Computed values

| compound | space group | system | functional | result | expt. |
|---|---|---|---|---|---|
| Hg2SSe | P3m1 | - | SevenNet-0 (machine-learned potential) | ΔE<sub>f</sub> -0.16 eV/atom | - |
| InY<sub>2</sub>N<sub>3</sub> | C2/c | - | MACE-MPA-0+D3(BJ) (machine-learned potential) | average volume per atom 13.8 A^3/atom | - |
| MnP-type WP | Pnma | - | PBEsol | calculated density 12.47 g/cm^3; average distance from each atom to its closest neighbor 2.458 Å; unit cell dimension a 5.691 Å; b-axis length 3.228 Å; lattice constant c 6.226 Å; avg. NN distance at the W site (6 neighbors) 2.492 Å | density = 12.06 g/cm³ (MnP type, direct density measurement), a = 5.732, b = 3.249, c = 6.225 Å (single crystal, 120 K, single-crystal XRD, on the paper's own axes) |
| MgZnO2 | R-3m | - | PBE | softest optical mode frequency at q = 0 (negative if unstable) 151.3 1/cm; orientationally averaged electronic relative permittivity ε<sub>r</sub>,∞ 4.066; isotropically averaged refractive index n(λ → ∞) 2.017; extraordinary minus ordinary refractive index -0.015 | - |
| zincblende BiGa | - | -0.5% uniaxial strain along [110] | PBEsol | average volume per atom 31.6 A^3/atom | - |
| HfSnSiO<sub>6</sub> | P2 | +2% uniaxial strain along [010] | PBEsol | unit cell dimension a 5.544 Å; b-axis length 6.436 Å; lattice constant c 5.671 Å; calculated density 3.883 g/cm^3; average distance from each atom to its closest neighbor 1.762 Å; shortest Si–neighbor distance in the first coordination shell 1.627 Å | - |
| rutile-type CaBr2 | P42/mnm | - | r2SCAN | average volume per atom 33.8 A^3/atom | CaBr2 (Pnnm): volume = 32.74 Å³/atom (diffraction) |
| PtCs<sub>2</sub>C<sub>2</sub> | P-3m1 | - | HSE06@PBE | calculated band gap 2.05 eV | - |
| HgCdMg<sub>3</sub>SSe<sub>4</sub> | Pm | - | PBE | m<sub>e</sub>* 0.11 m_e | - |
| TiHfLaKO<sub>6</sub> | F-43m | - | HSE03 | calculated band gap 3.58 eV | - |
| HfPbBa<sub>2</sub>O<sub>6</sub> | Fm-3m | on the lattice of Ba2PbTiO6 | r2SCAN | softest optical mode frequency at q = 0 (negative if unstable) -90.66 1/cm | - |
| Mn<sub>2</sub>P | P-62m | spins ferromagnetic | PBEsol | total magnetic moment per atom 1.18 μB/atom | - |